Computed values

Within rev-vdW-DF2, Mn4SeTe3 [P4mm] is found to have a net spin moment of 0.00 Bohr magnetons per atom. Within DFT (PBE), TlCs2SbBr6 [Fm-3m] is found to have a density ρ of 4.153 g/cm³, a mean nearest-neighbour distance of 3.136 Å, a unit-cell edge length a of 11.97 Å and a Sb-site bond length averaged over the 6 nearest neighbours of 2.819 Å. CuAu-I ordered InGaAs2 [P-4m2] (at 3 GPa) was studied in AM05 (remark: doubtful: the gap is so narrow that the bands may be crossed or inverted), where its calculated min. direct gap equals 0.139 eV. Experimentally, Ga0.5In0.5As (alloy, F-43m) at ambient pressure has a band gap of 0.75 eV. Within DFT (PBE), low-temperature argyrodite SnAg8Se6 (shear strain of +3.6% between the [010] and [001] directions) (remark: doubtful: the gap is so narrow that the bands may be crossed or inverted) is found to have a calculated min. direct gap of 0.110 eV. Measurements on unstrained SnAg8Se6 (Pmn21) find a band gap of 0.82 eV. Within DFT (PBEsol), Ca4As2S [P3m1] is found to have a mean atomic volume of 35.3 Å³ per atom. Within PET-MAD-S 1.6 (machine-learned potential), AlTi3Si [Pm-3m] is found to have a heat of formation of 0.08 eV/atom. NbTaP2 [P4/mmm] was studied in DFT-LDA, where its heat of formation equals -0.61 eV/atom. Within SCAN, PtIr6Fe [P4/mmm] is found to have a net spin moment of 0.37 Bohr magnetons per atom. Sn2Si4CGe5 [Cm] was studied in r2SCAN meta-GGA, where its shortest Sn–neighbor distance in the first coordination shell equals 2.245 Å and its maximum distance from Sn to its first-shell neighbors equals 2.269 Å. Within DFT (PBE), GeSn5C2 [R3m] is found to have a mean atomic volume of 23.1 Å³ per atom. BN [P-6m2] was studied in r2SCAN+rVV10 (remark: without LO-TO splitting), where its ω_max(Γ) equals 1367 1/cm. In the lab, BN (hexagonal, AA' stacking, P63/mmc) shows a highest zone-centre phonon of 1366 cm⁻¹ (Raman spectroscopy). tetragonal TiCaO3 perovskite (-2% [110] uniaxial strain) was studied in r2SCAN meta-GGA (remark: doubtful), where its CBM effective mass equals 0.89 mₑ. Within PW91, ZnMg7O8 [P2/m] ((010) in-plane biaxial strain of +3%) is found to have a calculated min. direct gap of 3.230 eV. Within DFT (PBEsol), γ-MgH2 [Pbcn] is found to have a hole effective mass mh* harmonically averaged over directions of 1.088 mₑ. Within PET-OMat-S (machine-learned potential), Ti2VMoN2 [Imm2] (+2% uniaxial strain along [010], other dimensions held) is found to have an elastic strain energy of 5.423 meV per atom and a σ_uniaxial (tensile > 0) of 6.864 GPa. omega-Ta [P6/mmm] was studied in DFT (PBE), where its mean atomic volume equals 18.6 Å³ per atom. In the lab, Ta (P-421m) shows a volume of 18.44 Å³/atom (295 K, diffraction). Within RPBE, trirutile-type MoLi2F6 is found to have a largest local spin magnetic moment μ_spin of 1.691 μ_B. Mg3Zn3Al4N8 [C2] was studied in r2SCAN meta-GGA, where its mean atomic volume equals 11.2 Å³ per atom. Within MACE-MPA-0 (machine-learned potential), Y2TeO6 [R-3] is found to have a heat of formation of -2.60 eV/atom. A nanosheet of Sn3S4Se2 (+0.75% in-plane uniaxial strain perpendicular to the shortest lattice vector) was studied in DFT (PBEsol), where its ionization potential equals 6.15 eV. NiMoSi [F-43m] was studied in DFT (PBEsol), where its mean atomic volume equals 14.2 Å³ per atom. Within MACE-MPA-0+D3(BJ) (machine-learned potential), Cs2Zn3N2Se [P6/mmm] is found to have a heat of formation of -0.11 eV/atom. B3P2As [I-4m2] (+1% uniaxial strain along [100]) was studied in GFN1-xTB (tight binding), where its lowest q = 0 optical phonon frequency ν_opt (minus sign if imaginary) equals 190.9 1/cm. BiAlPAs [R3m] was studied in AM05, where its DOS within ~0.2 eV of EF equals 0.288 states/eV per atom. Within DFT (PBE), Ni3Ru3Sc2C2 [P-4m2] (under biaxial strain of +2% in the (001) plane, other dimensions fixed) is found to have a DOS within ~0.2 eV of EF of 0.678 states/eV per atom, an elastic strain energy of 14.62 meV per atom and an average of the two in-plane principal stresses (tension taken as positive) of 8.799 GPa. Within DFT (PBE), CdMgS2 [R-3m] (under 8 GPa) is found to have a calculated min. direct gap of 1.652 eV. Within HSEsol, β-Sn3N4 [P63/m] (-3% biaxial strain in the (0001) plane) is found to have a calculated bandgap energy of 1.53 eV. As measured, unstrained Sn3N4 (γ, spinel, Fd-3m) has a band gap of 1.55 eV. Within DFT-LDA, Heusler Co2MnGa [Fm-3m] (+4.5% uniaxial strain along [110]) is found to have a DOS within ~0.2 eV of EF of 0.666 states/eV per atom, an average band velocity magnitude at EF of 1.932 10⁵ m/s, a spin polarization near EF of 52.14 % and a largest local spin magnetic moment μ_spin of 2.947 μ_B. When unstrained Co2MnGa (L21, Fm-3m) is measured, the ordered moment is 3 μB (for Mn). TlScSe2 [R-3m] was studied in r2SCAN meta-GGA, where its lowest q = 0 optical phonon frequency ν_opt (minus sign if imaginary) equals 44.82 1/cm. Ge3Si7 [Cm] was studied in Tersoff (force field), where its compression modulus equals 91 GPa. A nanosheet of BiSbSeTe2 was studied in HSE06 hybrid DFT, where its calculated bandgap energy equals 1.19 eV. Within rev-vdW-DF2, SnGe3Se2Te2 [Pm] is found to have a heat of formation of -0.20 eV/atom.